Simulation summary

EAM (force field) run on Cu2AgPd [P4/mmm], (001) biaxial strain, ε = -0.75% finished: atomic volume = 14 Å^3/atom
DFT-PBEsol run on L11 CuNi, under 4 GPa pressure finished: atomic volume = 11 Å^3/atom
DFT-PBE run on Ga5PAs4 [I-4] finished: atomic volume = 23 Å^3/atom
DFT-PBE run on CrAs [P63/mmc] finished: atomic volume = 16 Å^3/atom; vs experiment: CrAs (Pnma): volume 15.57 Å³/atom (diffraction)
PET-OMat-S (machine-learned potential) run on Ga7Cs [R-3m] finished: atomic volume = 24 Å^3/atom; vs experiment: volume 22.97 Å³/atom (diffraction)
rev-vdW-DF2 run on CdPbSiTe4 [R3m] finished: atomic volume = 30 Å^3/atom
DFT-PBEsol run on NbWO4 [Cmmm] finished: atomic volume = 11 Å^3/atom
r²SCAN+rVV10 run on Ge4STe3 [Pm], (010) biaxial strain, ε = +1.5% finished: atomic volume = 27 Å^3/atom
PBE+U run on MnCu2S3O9 [P-1] finished: atomic volume = 15 Å^3/atom
PET-OMAD-S (machine-learned potential) run on Ti2ZrBa3O9 [Pmm2], under 1.5 GPa pressure finished: atomic volume = 13 Å^3/atom
PET-MAD-S 1.6 (machine-learned potential) run on LiBiTe2 [R3m] finished: atomic volume = 38 Å^3/atom
DFT-PBEsol run on rock-salt VO [Fm-3m], (110) biaxial strain, ε = +1.5% finished: atomic volume = 9 Å^3/atom; vs experiment: unstrained VO (Fm-3m): volume 8.57 Å³/atom (diffraction)
DFT (LDA) run on Re3WS4Te4 [R3m] finished: atomic volume = 21 Å^3/atom
SevenNet-0 (machine-learned potential) run on Sn3Si [P3m1] finished: atomic volume = 32 Å^3/atom
PET-OMAD-S (machine-learned potential) run on CdMgTe2 [P4/mmm] finished: atomic volume = 26 Å^3/atom
PET-MAD-S 1.6 (machine-learned potential) run on Sn4PbSe5 [I4/mmm], (001) biaxial strain, ε = -1.6% finished: atomic volume = 27 Å^3/atom